Computed values

As<sub>2</sub>OSeSr<sub>5</sub> [#36] by DFT-HSE06 => calculated band gap 1.62 eV
O<sub>8</sub>PtRb<sub>3</sub>Tl<sub>3</sub> [#166] by DFT-HSE06 => calculated band gap 2.14 eV
B<sub>2</sub>S<sub>4</sub>Sr [#66] by DFT-HSE06 => calculated band gap 3.46 eV
CrF<sub>6</sub>In [#148] by DFT-HSE06 => calculated band gap 5.18 eV
CaLa<sub>2</sub>Pt [#160] by DFT-r2SCAN => calculated band gap 0.00 eV
CsInTe<sub>2</sub> [#15] by r2SCAN+rVV10 => calculated band gap 1.91 eV; vs measured: CsInTe2 (I4/mcm): band gap 2.16 eV
Ba<sub>2</sub>CeO<sub>6</sub>Tc [#225] by DFT-HSE06 => calculated band gap 2.34 eV
Ag<sub>3</sub>CuS<sub>2</sub> [#1] by DFT-HSE06 => calculated band gap 1.47 eV; vs measured: Ag3CuS2 (jalpaite, I41/amd): band gap 1.05 eV (298 K, direct)
H<sub>2</sub>SnSr<sub>3</sub> [#63] by r2SCAN+rVV10 => calculated band gap 0.42 eV
Ag3InBr2F6 [C2/m] by DFT-HSE06 => calculated band gap 0.24 eV
CuRbS<sub>2</sub>SeTi [#11] by DFT-HSE06 => calculated band gap 1.02 eV
GaS<sub>3</sub>Sc [#62] by DFT-r2SCAN => calculated band gap 2.29 eV
Cu<sub>2</sub>O<sub>4</sub>ScY [#164] by DFT-HSE06 => calculated band gap 3.74 eV
Br<sub>2</sub>Cl<sub>4</sub>SeTl<sub>2</sub> [#87] by DFT-HSE06 => calculated band gap 2.63 eV
CoMoPoO6 [P21212] by DFT-HSE06 => calculated band gap 3.03 eV
Ga<sub>2</sub>Mn<sub>2</sub>S<sub>5</sub> [#164] by GW (G0W0@r2SCAN) => calculated band gap 1.59 eV; vs measured: band gap 1.58 eV (powder, diffuse reflectance)
BaSr2BiO6 [P21/c] by DFT-HSE06 => calculated band gap 0.12 eV
PbSSe<sub>2</sub>Sn<sub>2</sub> [#42] by DFT-HSE06 => calculated band gap 0.27 eV
AlF<sub>5</sub>Li<sub>2</sub> [#63] by DFT-HSE06 => calculated band gap 10.03 eV
wurtzite copper(I) iodide by DFT-HSE06 => calculated band gap 2.75 eV; vs measured: CuI (F-43m): band gap 3.0 eV
AuRbS<sub>2</sub>Zn [#67] by DFT-HSE06 => calculated band gap 2.58 eV
Ni3MoO4(TeO3)2 [P212121] by DFT-HSE06 => calculated band gap 3.99 eV
KCoUTe3 [Cmcm] by DFT-HSE06 => calculated band gap 1.34 eV
AsCu<sub>3</sub>S<sub>3</sub> [#15] by DFT-HSE06 => calculated band gap 1.81 eV; vs measured: AsCu3S3 (I-43m): band gap 1.0 eV (approximate)
Br<sub>2</sub>CY<sub>2</sub> [#166] by DFT-HSE06 => calculated band gap 1.58 eV
C13H10ClNO3S [P-1] by DFT-HSE06 => calculated band gap 4.56 eV
Br<sub>7</sub>Ca<sub>2</sub>Rb<sub>3</sub> [#139] by DFT-HSE06 => calculated band gap 5.33 eV
MnSe<sub>6</sub>Tl<sub>2</sub>V<sub>2</sub> [#12] by DFT-HSE06 => calculated band gap 0.00 eV
Ga<sub>4</sub>Ta<sub>2</sub>Y [#139] by DFT-r2SCAN => calculated band gap 0.00 eV
La<sub>2</sub>NiSi<sub>2</sub> [#12] by DFT-HSE06 => calculated band gap 0.00 eV
Ga<sub>3</sub>PdRh<sub>4</sub> [#123] by DFT-r2SCAN => calculated band gap 0.00 eV
GaIn<sub>3</sub>Sb<sub>4</sub> [#121] by GW (G0W0@HSE06) => calculated band gap 0.44 eV